DFT results

Within r2SCAN, Fe3P4Se2 in P21/c is found to have an atomic volume of 13.8 A^3/atom.
TlZr$_{2}$Mg in #225 was studied in r2SCAN, where its magnetization M equals 0.00 μB/atom.
CaB2C6 in P6/mmm was studied in r2SCAN, where its density ρ equals 2.15 g/cm^3, its atomization energy per atom equals 6.90 eV per atom and its DOS at E$_{F}$ equals 0.04 per eV per atom.
Within r2SCAN, W$_{2}$ThYN$_{6}$ in #155 is found to have a magnetization M of 0.00 μB/atom.
Rb$_{3}$CrO$_{8}$ in #121 was studied in r2SCAN, where its atomic volume equals 15.8 A^3/atom.
SnPd$_{2}$Sm in #194 was studied in PBE, where its formation energy equals -0.85 eV per atom.
Within PBE, barium monoferrite (BaFe2S4) in I4/m is found to have an atomic volume of 22.2 A^3/atom.
Within r2SCAN, NaRhTl2 in Cmcm is found to have a shear modulus of 18 GPa and a Young modulus of 47 GPa.
Within r²SCAN+D4, CO$_{2}$Cl$_{2}$ in #166 is found to have a density ρ of 1.87 g/cm^3 and an energy relative to competing phases of 23 meV per atom.
Within PBE, Nb$_{2}$N$_{3}$ in #62 is found to have a magnetization M of 0.00 μB/atom.
Within r2SCAN, AlTlCs$_{2}$F$_{6}$ in #225 is found to have an atomic volume of 18.5 A^3/atom.
Sr3SiO in Pnma was studied in PBE, where its atomic volume equals 26.1 A^3/atom. Experimentally, it has a volume of 25.54 Å³/atom (diffraction).
Within HSE06, RbKSn2 in C2/c is found to have a calculated energy gap of 1.21 eV.
Li$_{4}$BN$_{2}$H in #71 (non-spin-polarized) was studied in r2SCAN, where its formation energy equals -0.82 eV per atom.
Within r²SCAN+D3, SbF3 in P63 is found to have an atomic volume of 17.1 A^3/atom. In experiments on SbF3 (Ama2), the volume is 16.76 Å³/atom (diffraction).
HfRaO$_{3}$ in #221 was studied in r2SCAN, where its bulk modulus B equals 168 GPa.
TcTiO$_{4}$ in #65 was studied in r²SCAN+U, where its calculated energy gap equals 0.89 eV.
Within r2SCAN, cubic Ir$_{2}$CuS$_{4}$ is found to have a magnetization M of 0.00 μB/atom.
Within r2SCAN, RhNaSi in #62 is found to have a shear modulus of 41 GPa and a Young modulus of 109 GPa.
Within r2SCAN, Ga$_{5}$Rh$_{4}$Ru in #12 is found to have an energy change ΔE on giving off solid Ga of 1.08 eV per atom.
Within r2SCAN, Mn$_{2}$PrNaO$_{6}$ in #139 (remark: 4f levels left out) is found to have a calculated smallest direct band-gap energy E$_{g}$,dir of 1.14 eV.
Within r2SCAN, ZnPtC$_{2}$N$_{2}$ in #36 is found to have an atomic volume of 16.2 A^3/atom.
2H-MoS2 in P63/mmc was studied in r²SCAN+D4, where its density ρ equals 4.88 g/cm^3 and its energy relative to competing phases equals -256 meV per atom. When MoS2 (P63/mmc) is measured, the density is 5.06 g/cm³ (hexagonal, molybdenite, 288 K).
PdHgF$_{4}$ in #140 was studied in HSE06, where its calculated smallest direct band-gap energy E$_{g}$,dir equals 2.24 eV.
CoGdO$_{2}$ in #166 was studied in PBE, where its atomic volume equals 16.4 A^3/atom.
Zr$_{2}$Te$_{3}$I in #186 was studied in r²SCAN+rVV10, where its magnetization M equals 0.15 μB/atom.
Within r²SCAN+rVV10, TaBr$_{2}$F$_{2}$ in #64 is found to have an atomic volume of 23.8 A^3/atom.
Al$_{2}$AgCl$_{7}$ in #9 was studied in r²SCAN+rVV10, where its atomic volume equals 25.7 A^3/atom.
La$_{3}$TeS$_{2}$Br$_{3}$ in #11 was studied in r²SCAN+D4, where its density ρ equals 4.89 g/cm^3 and its energy relative to competing phases equals 30 meV per atom.
YGdI$_{6}$ in #146 was studied in r²SCAN+rVV10, where its magnetization M equals 0.88 μB/atom.
Within r2SCAN, Gd$_{2}$Rb$_{8}$O$_{7}$ in #14 is found to have a density ρ of 4.30 g/cm^3, an energy relative to competing phases of 3 meV per atom and an atomization energy per atom of 3.90 eV per atom.
AlFeCo$_{2}$ in #216 was studied in r2SCAN, where its density ρ equals 7.35 g/cm^3, its energy relative to competing phases equals 12 meV per atom, its atomization energy per atom equals 4.81 eV per atom and its DOS at E$_{F}$ equals 0.20 per eV per atom.